Calculated properties

CsRbLi<sub>2</sub>I<sub>4</sub> in No. 44, -1% biaxial strain parallel to (100)
functional: DSH
calculated smallest direct gap: 6.236 eV

LaLuCu2O2Se2 in P4mm, +2% biaxial strain in the (100) plane, other dimensions held
functional: PBEsol
calculated smallest direct gap: 0.833 eV

zinc-blende InP in F-43m, -2.25% biaxial strain in the (110) plane, other dimensions held
functional: r2SCAN
calculated smallest direct gap: 1.227 eV
experiment: unstrained InP (sphalerite, F-43m): band gap = 1.35 eV (at Γ)

LaInTe<sub>2</sub> in No. 38
functional: r2SCAN
calculated smallest direct gap: 0.515 eV

Rb<sub>2</sub>CdThSe<sub>4</sub> in No. 10
functional: HSE06
calculated smallest direct gap: 2.613 eV

SiO<sub>2</sub> in No. 72
functional: HSE06
calculated smallest direct gap: 7.704 eV
experiment: SiO2 (P42/mnm): optical gap = 8.75 eV (single crystal, 290 K, optical absorption threshold)

MgCdZn<sub>2</sub>Se<sub>2</sub>S<sub>2</sub> in No. 5, ε<sub>biax</sub> = -2.25% in the (001) plane, all other strains zero
functional: PBEsol
calculated smallest direct gap: 1.766 eV

Al<sub>3</sub>InAs<sub>4</sub> in No. 215, at a pressure of 6 GPa
functional: HSE06
calculated smallest direct gap: 2.138 eV

tetragonal PbTiO3 in P4mm, +1% uniaxial strain along [100]
functional: HSE06
calculated smallest direct gap: 3.980 eV

BaTe in No. 160
functional: r2SCAN
calculated smallest direct gap: 2.448 eV

MgZnO<sub>2</sub> in No. 164
functional: PBE0
calculated smallest direct gap: 4.444 eV
experiment: MgZnO2 (alloy, P63mc): band gap = 4.5 eV (film)

AsNO in No. 9, in the PNO lattice
functional: GW (G0W0 from r²SCAN)
calculated smallest direct gap: 5.691 eV

HgMg3S2Se2 in Pmm2
functional: PBE0
calculated smallest direct gap: 2.945 eV

In<sub>2</sub>Al<sub>5</sub>P<sub>4</sub>As<sub>3</sub> in No. 160
functional: GAM
calculated smallest direct gap: 1.139 eV

CsScSeTe in R3m
functional: evGW0@r²SCAN
calculated smallest direct gap: 2.681 eV

BaSr<sub>2</sub>In<sub>3</sub>Sn<sub>3</sub>H<sub>3</sub> in No. 146
functional: revM11
calculated smallest direct gap: 4.773 eV

MgCd<sub>2</sub>WO<sub>6</sub> in No. 146, at a pressure of 2.5 GPa
functional: DD-RSH-CAM
calculated smallest direct gap: 5.141 eV

ScGe2NbO8 in I-4m2
functional: HSE06
calculated smallest direct gap: 5.066 eV

Hf3N4 in R-3m
functional: HSEsol
calculated smallest direct gap: 2.444 eV
experiment: Hf3N4 (cubic Th3P4 type, I-43d): band gap = 1.8 eV (nearly direct; spectroscopy combined with theory, soft X-ray spectroscopy)

K<sub>2</sub>AuAs in No. 63
functional: HSE06
calculated smallest direct gap: 1.577 eV
hole mass (harmonic mean over directions): 1.299 m_e
shear modulus (Hill average): 10.17 GPa
Young's modulus (Hill average): 26.35 GPa
Poisson's ratio (Hill average): 0.295
longitudinal speed of sound in a polycrystal: 2.693 km/s

Cs<sub>2</sub>AuI in No. 225
functional: LDA (VWN)
calculated smallest direct gap: 2.978 eV

MgZn3S3Se in R3m
functional: r2SCAN
calculated smallest direct gap: 2.254 eV

layered LiNbO<sub>2</sub>, uniaxially strained by -3% along [11-20], zero transverse strain
functional: evGW@r²SCAN
calculated smallest direct gap: 2.625 eV

Cs2Na3LiF6 in C2
functional: BLYP
calculated smallest direct gap: 6.232 eV

Sc2Se3 in R-3
functional: r²SCAN0
calculated smallest direct gap: 3.045 eV
experiment: Sc2Se3 (Fddd): band gap = 2.13 eV

PtNiO4 in C2/m
functional: HISS+SOC
calculated smallest direct gap: 2.078 eV

Sr<sub>3</sub>CaO<sub>4</sub> in No. 221, +1% uniaxial deformation along [001]
functional: RS-DDH
calculated smallest direct gap: 5.613 eV

Na<sub>2</sub>CO<sub>3</sub> in No. 193
functional: r2SCAN
calculated smallest direct gap: 5.422 eV

BeZn<sub>4</sub>Se<sub>4</sub>Te in No. 44
functional: HSE06
calculated smallest direct gap: 2.308 eV

fluorite CaF<sub>2</sub>
functional: revPBE0
calculated smallest direct gap: 10.73 eV
experiment: smallest direct gap = 12.1 eV (far-UV reflectance)

CdZnS<sub>2</sub> in No. 156
functional: PBEsol
calculated smallest direct gap: 1.298 eV

CsLaTe<sub>2</sub> in No. 160, -2.4% uniaxial deformation along [11-20]
functional: r2SCAN
calculated smallest direct gap: 2.349 eV